MnFe2Co3Ni6 [Pmm2] by GGA-PBEsol => density of states within about 0.4 eV of the Fermi energy 0.975 states/eV per atom, spin polarization around the Fermi energy -23.28 %, highest spin moment of any atom 2.794 μ_B
ordered Ti0.5Zr0.5O2 [Cmmm] by WC => mean atomic volume 12 A^3/atom
WS2 [P21/c], -3% uniaxial strain along [001] by GGA-PBEsol (remark: doubtful) => maximum first-shell bond length around sulfur 2.664 Å
GaAl6As6Sb [R3m], -1.5% biaxial strain in the (0001) plane by PET-OMat-S+D3(BJ) (machine-learned potential) => mean atomic volume 23 A^3/atom
B2 TiRu [Pm-3m] by GGA-PBE => mean atomic volume 15 A^3/atom [expt.: volume = 14.47 Å³/atom (diffraction)]
InGaO3 [R32] by HSE06@PBE => calculated VBM–CBM gap 3.2 eV [expt.: InGaO3 (β-Ga2O3 type, C2/m): band gap = 3.3 eV (approximate)]
TiVCSi [R3m], lattice fixed to that of ZrVCSi by r²SCAN => avg. NN distance rNN 2.267 Å, mean Ti-site bond distance (CN = 3) 2.141 Å
ZrMoS4 [P-6m2], on the lattice of ZrMoSe4 by DFT-LDA (remark: doubtful) => density of states within about 0.2 eV of the Fermi energy 0.211 states/eV per atom
AlPS4 [P222] by DFT-LDA => mean atomic volume 23 A^3/atom [expt.: volume = 23.99 Å³/atom (diffraction)]
WTiSe4, atomically thin sheet by DFT-LDA => density of states within about 0.2 eV of the Fermi energy 0.528 states/eV per atom
HfTe2 [P-3m1] by PBE+D3(BJ) => mean atomic volume 29 A^3/atom
Al3P2As [P3m1] by GGA-PBE => calculated VBM–CBM gap 1.4 eV
LiCrCO4 [Pnma] by PBE+U => magnetic moment 0.4 μB per atom
CsSnClI2 [P4/mmm], under 2 GPa by GGA-PBEsol => mean atomic volume 39 A^3/atom
Ge4SSeTe2, atomically thin sheet, both in-plane lattice constants changed by +1.6% by vdW-DF-cx => CBM depth below vacuum 3.8 eV
InGaPAs [P3m1], uniaxially strained by +2.25% along [0001], zero transverse strain by GGA-PBEsol => lowest zone-center optical phonon frequency (negative if imaginary) 54.89 cm^-1
Zn2SeTe [Pm], Pm order with 44% unlike pairs by GGA-PBE (remark: doubtful: it includes the strain energy of another functional's geometry) => E_f -0.6 eV atom⁻¹
W3MoCrN5 [P3m1], -1% axial strain in the [0001] direction by GGA-PBEsol => a 2.831 Å, length of lattice vector c 13.88 Å, density ρ 13.26 g/cc, avg. NN distance rNN 2.129 Å, shortest W nearest-neighbour distance 2.127 Å, maximum first-shell bond length around tungsten 2.191 Å
Na2Mn2PAs [P4mm], NSP calculation by GGA-PBEsol => a 3.744 Å, length of lattice vector c 7.095 Å, density ρ 4.371 g/cc, avg. NN distance rNN 2.482 Å
Cs2Au2Br5Cl [Fmm2] by PET-OMat-S (machine-learned potential) => mean atomic volume 37 A^3/atom
Ni3AgCu2Sn2 [Pmm2], +2.4% biaxial strain in the (001) plane by PET-OMat-S (machine-learned potential) => mean atomic volume 15 A^3/atom
Zr4WC5 [R-3m], biaxially strained by +2% in the (0001) plane, cell otherwise fixed by LDA (VWN) => density of states within about 0.2 eV of the Fermi energy 0.250 states/eV per atom
ZrPtS2Se2, sheet by HSE06@PBE => calculated minimum direct energy gap 1.789 eV
MgGeO2 [Cmc2_1] by rev-vdW-DF2 => maximum first-shell bond length around germanium 2.196 Å